Within PET-MAD-S 1.6 (machine-learned potential), the (11-20) surface of Pd2AuSn2 in P3m1 (8.9 Å film) is found to have a surface energy of 0.91 J/m^2. Within r2SCAN+D4, In2GaAs2Sb in No. 156 is found to have an electronic density of states near the Fermi level (within about 0.4 eV) of 0.050 states/eV per atom. Neutral antisite Se on the S sublattice in ordered PbS0.5Se0.5 in No. 156 (36-atom simulation cell, with respect to the elemental phases) was studied in PET-OMAD-S (machine-learned potential), where its formation energy E_f equals -0.02 eV. EuAl4 in I4/mmm was studied in MACE-MPA-0 (machine-learned potential), where its atomic volume equals 20.9 Å³/atom. Within DFT-PBE, L12 AgPt3 in Pm-3m is found to have an atomic volume of 15.9 Å³/atom. Measurements on AgPt3 (Pm-3m) find a volume of 14.83 Å³/atom (diffraction). Ga6AlIn5As3Sb9 in No. 8 was studied in PET-OMat-S (machine-learned potential), where its polycrystalline P-wave velocity equals 3.794 km s⁻¹, its transverse acoustic velocity vT in polycrystalline form equals 2.145 km s⁻¹ and its ΘD (elastic) equals 226.1 K. Within DFT-PBE, a neutral S interstitial in Al4GeSiS10 in Pmn21 (32-atom cell) is found to have a max. displacement of host atoms of 0.786 Å. Within PBE+D3(BJ), the (111) face of cuprite-type silver oxide (13.6 Å thick) (remark: doubtful: it includes the strain energy of another functional's geometry) is found to have a surface energy of 0.74 J/m^2. Within BLYP, a two-dimensional (2D) nanosheet of platinum ditelluride is found to have an electron affinity (EA) of 3.82 eV. The (001) face of Ba2MnO3 in No. 15 (19.0 Å thick) was studied in DFT (LDA) (remark: not the ground state; doubtful: it includes the strain energy of another functional's geometry), where its surface energy equals 0.92 J/m^2. Within PET-MAD-S 1.6 (machine-learned potential), ordered Ga0.5Al1.5BN3 in No. 157 is found to have a formation energy from the elements of -1.17 eV atom⁻¹. The (001) face of tantalum in No. 229 (4.9 Å thick) was studied in LDA (VWN), where its electronic density of states near the Fermi level (within about 0.2 eV) equals 0.764 states/eV per atom.